Computed values

Formula	Space group	System	experiment	Method	Remark	Result
FeB-type ZrGe	-	Sb substituting for Ge (Sb(Ge)), 1 out of 16	-	r2SCAN+SOC	-	mean density of states in a window of roughly ±0.4 eV centred on EF 0.317 states/eV per atom
(11-20)-oriented trigonal SnCuSb surface	#156	film 8.1 angstroms in thickness	-	r²SCAN	-	mean density of states in a window of roughly ±0.2 eV centred on EF 0.600 states/eV per atom
rhombohedral SnGe3S6SeTe	#160	-	-	LDA	doubtful: it includes the strain energy of another functional's geometry	enthalpy of formation -0.38 eV per atom
filled β-manganese Co2Mo3N	-	-	-	HSE12s	-	maximum local spin moment 2.338 Bohr magnetons
trigonal GaIn5TeSe5	#156	neutral Ga-on-In antisite defect (Ga(In)) (site 4 of 5), periodic cell with 36 atoms	-	rVV10	-	computed highest occupied to lowest unoccupied eigenvalue gap 0.070 eV
HfTi4C2N3	R3m	Sn substituting for Ti (site 3 of 4), 1 in 16	-	r²SCAN	-	mean density of states in a window of roughly ±0.4 eV centred on EF 0.325 states/eV per atom
monoclinic GeSi3C3Sn	#5	B substituting for C (B(C)) (site 4 of 4), 1 out of 12	-	r²SCAN	-	a-axis lattice constant 10.73 Å; unit-cell edge length b 4.824 Å; c 9.586 Å; average bond length at the dopant site (4 nearest neighbors) 2.080 Å; volume change per atom 1.281 %
(100)-oriented tetragonal Ga2InAs2Sb surface	#119	film 6.3 angstroms in thickness	-	HSE12	-	computed energy gap 0.76 eV
Ca2Pt3PdZn4	P-4m2	Cd substituting for Zn (site 2 of 3), 1 in 16	-	GGA-PBEsol	-	substitution energy 0.46 eV
hexagonal Pt6FeV2	#189	-	-	r²SCAN	not the ground state	mean atomic volume 14.4 Å3/atom
monoclinic GaIn4As3Sb2	#8	-	-	r²SCAN	-	enthalpy of formation -0.31 eV per atom
SrMg4	I4/m	(110) surface, 10.2 Å film	-	r²SCAN	-	average nearest-neighbor distance ⟨dNN⟩ 3.126 Å; z_max − z_min of the slab's atomic positions 8.591 Å; minimum atomic pair distance r_min 2.908 Å
tetragonal NiRuSc2	#123	-	-	r²SCAN	-	a-axis lattice constant 3.199 Å; c 6.233 Å
(010)-oriented monoclinic WSrBa2O6 surface	#12	film 6.0 angstroms in thickness	-	r2SCAN+D3(BJ)-ATM	-	E_vac − E_CBM 1.68 eV
orthorhombic GaIn3P4	#24	-	In0.75Ga0.25P (P63mc): band gap = 1.6 eV (nanostructure, 10 K, photoluminescence assigned to band-to-band emission)	HSE	-	computed widest DOS gap near the Fermi level EF 1.707 eV; computed highest occupied to lowest unoccupied eigenvalue gap 1.707 eV
monoclinic AlTi2BaO6	#8	neutral F interstitial (F(i)), pure-element reservoirs, 30-atom supercell	-	r2SCAN+rVV10	doubtful: it includes the strain energy of another functional's geometry	E_form -1.76 eV
cubic double perovskite NbAlSr2O6	-	Fe substituting for Al (Fe(Al)), 1 out of 4	-	GGA-PBEsol	-	computed highest occupied to lowest unoccupied eigenvalue gap 0.024 eV
orthorhombic Zn2Ni3La	#63	-	-	GGA-PBEsol	without LO-TO splitting	highest phonon wavenumber at q = 0 (without LO–TO splitting) 309 1/cm
Zr4C2N	Cmmm	-	-	GGA-PBEsol	-	mean density of states in a window of roughly ±0.4 eV centred on EF 0.333 states/eV per atom; formation energy referenced to the Cmmm phases of Zr4N3 and Zr4C3 -12.00 meV per atom
RbHg2InTe4	I222	-	-	GGA-PBEsol	-	a-axis lattice constant 7.321 Å; unit-cell edge length b 8.783 Å; c 9.237 Å
Cu3SbS4	Pmn21	Zn substituting for Cu (site 1 of 2), 1 in 12	-	r2SCAN+SOC	-	mean density of states in a window of roughly ±0.4 eV centred on EF 0.306 states/eV per atom
tetragonal Al5FeRu4	#123	-	-	GGA-PBEsol	without LO-TO splitting	highest phonon wavenumber at q = 0 (without LO–TO splitting) 338 1/cm
Rh2AgZn3	Cmmm	(010) surface, 19.0 Å film	-	HSE	-	vacuum work function 4.54 eV
BaPd2Sb2	P4/nmm	(100) surface, 4.7 Å film	-	HSE12s	-	computed energy gap 0.00 eV
hexagonal MoTiSSe3	#187	Sb substituting for Ti (Sb(Ti)), 1 out of 6	-	r2SCAN+D3(BJ)	-	mean density of states in a window of roughly ±0.4 eV centred on EF 0.268 states/eV per atom
BaPdCuSi	R3m	(11-20) surface, 4.2 Å film	-	r²SCAN	-	γ_surf 0.90 J/m2
orthorhombic Ni3Fr2S4	#69	-	-	HSE	-	computed energy gap 2.40 eV
monoclinic PdTeI2	#11	nanosheet, 1 monolayer	-	HSE06+D3(BJ)	doubtful: it includes the strain energy of another functional's geometry	enthalpy of formation -0.40 eV per atom
(110)-oriented tetragonal RhMo2Ti2 surface	#139	film 8.8 angstroms in thickness	-	vdW-DF	-	vacuum work function 3.94 eV
trigonal Ga2In2SeTe3	#156	neutral Ga-on-In antisite defect (Ga(In)) (site 2 of 2), periodic cell with 32 atoms	-	r2SCAN50	doubtful	computed widest DOS gap near the Fermi level EF 2.197 eV; computed highest occupied to lowest unoccupied eigenvalue gap 2.197 eV
triclinic Co4Ir6RuMo	#2	-	-	SevenNet-0 (machine-learned potential)	-	θD^el 258.7 K
Zr2PdPtIn4	P4/mmm	-	-	r2SCAN+SOC	doubtful: it includes the strain energy of another functional's geometry	formation energy referenced to the P4/mmm phases of ZrPdIn2 and ZrPtIn2 -7.812 meV per atom